DFT results

DFT-LDA run on PbSiC2 (space group P3m1), (11-20) surface, 6.8 Å film (remark: doubtful: the gap is so narrow that the bands may be crossed or inverted) finished: computed lowest direct band-gap energy E_dir = 0.325 eV
hybrid DFT (HSE06) run on CdV2O6 (space group C2/m), (010) surface, 5.4 Å film finished: computed lowest direct band-gap energy E_dir = 4.232 eV
HSE06@PBE run on corundum-type indium sesquioxide(0001) surface (space group R3̄c, No. 167), 4.8 Å thick finished: computed lowest direct band-gap energy E_dir = 2.748 eV [lab value: bulk In2O3 (Ia-3): band gap 2.61 eV]
HSE06@PBE run on cotunnite-type calcium dihydride(100) surface, 8.9 Å thick finished: computed lowest direct band-gap energy E_dir = 4.580 eV
hybrid DFT (HSE06) run on rhombohedral boron nitride, 2D form, 4 ML finished: computed lowest direct band-gap energy E_dir = 5.643 eV [lab value: BN (hexagonal (h-BN), P63/mmc): smallest direct gap 6.4 eV (film, 300 K, photocurrent spectroscopy)]
PBE0@PBE run on zinc-blende CdS (space group F-43m), (110) surface, 6.3 Å film finished: computed lowest direct band-gap energy E_dir = 3.332 eV [lab value: bulk CdS (zincblende, F-43m): band gap 2.4 eV (300 K, direct)]
optB88-vdW run on low quartz (silicon dioxide), (0001) surface plane, 7.4 Å thick finished: computed lowest direct band-gap energy E_dir = 3.602 eV [lab value: bulk SiO2 (P42/mnm): optical gap 8.75 eV (single crystal, 290 K, optical absorption threshold)]
PBE0@PBE run on ordered Mg₀.₅Zn₀.₅O(110) surface (space group P4/mmm, No. 123), 4.3 Å thick finished: computed lowest direct band-gap energy E_dir = 4.716 eV [lab value: Mg0.5Zn0.5O (alloy, P63mc): band gap 4.5 eV (film)]
r²SCAN+D4 run on rock-salt strontium monotelluride finished: computed lowest direct band-gap energy E_dir = 2.806 eV [lab value: smallest direct gap 3.6 eV (optical spectroscopy)]
hybrid DFT (HSE06) run on β-zinc pyrovanadate (space group C2/m, No. 12) finished: computed lowest direct band-gap energy E_dir = 3.636 eV
HSE06@PBE run on AlBN₂(010) surface (space group Cm, No. 8), 8.2 Å thick finished: computed lowest direct band-gap energy E_dir = 3.308 eV
DFT (PBE) run on ZnTe (space group F-43m) finished: computed lowest direct band-gap energy E_dir = 1.386 eV [lab value: band gap 2.39 eV (2 K)]
DFT (PBEsol) run on rock-salt lithium iodide(110) surface, 8.5 Å thick finished: computed lowest direct band-gap energy E_dir = 3.719 eV [lab value: bulk LiI (Fm-3m): optical gap 5.94 eV (lowest exciton peak)]
HSEsol run on MgV₂O₆ (magnesium metavanadate) (space group C2/m, No. 12), (010) surface plane, 3.5 Å thick finished: computed lowest direct band-gap energy E_dir = 4.114 eV
rSCAN run on SnGeSTe (space group Cm), (010) surface, 8.4 Å film finished: computed lowest direct band-gap energy E_dir = 1.172 eV
DFT-LDA run on ordered Zr₀.₅Ti₀.₅O₂(100) surface (space group I4̄m2, No. 119), 3.9 Å thick finished: computed lowest direct band-gap energy E_dir = 3.882 eV [lab value: bulk Zr0.5Ti0.5O2 (alloy, Pbcn): band gap 3.65 eV (diffuse reflectance at room temperature)]
PBEsol+D3(BJ) run on Zn₃S₂Se(010) surface (space group Imm2, No. 44), 11.6 Å thick finished: computed lowest direct band-gap energy E_dir = 2.221 eV
DFT (PBEsol) run on Ga₂AlAs₃(112̄0) surface (space group P3m1, No. 156), 6.1 Å thick finished: computed lowest direct band-gap energy E_dir = 0.602 eV
DFT (PBEsol) run on In2AlP2Sb (space group Imm2), (100) surface, 6.3 Å film (remark: doubtful: the gap is so narrow that the bands may be crossed or inverted) finished: computed lowest direct band-gap energy E_dir = 0.575 eV
PBE0 run on rhombohedral BiAlO₃(112̄0) surface, 10.7 Å thick finished: computed lowest direct band-gap energy E_dir = 4.090 eV
DFT (PBEsol) run on BaSeO₃ (barium selenite) (space group P2₁/m, No. 11), (010) surface plane, 8.5 Å thick finished: computed lowest direct band-gap energy E_dir = 3.528 eV
HSEsol run on Mg3ZnO4 (space group P4/mmm), (110) surface, 6.3 Å film finished: computed lowest direct band-gap energy E_dir = 4.578 eV
hybrid DFT (HSE06) run on AlB₃P₂As₂(112̄0) surface (space group R3m, No. 160), 8.5 Å thick finished: computed lowest direct band-gap energy E_dir = 1.625 eV
HSE06@PBE run on Cd₃SeS₂ (space group Imm2, No. 44) finished: computed lowest direct band-gap energy E_dir = 1.688 eV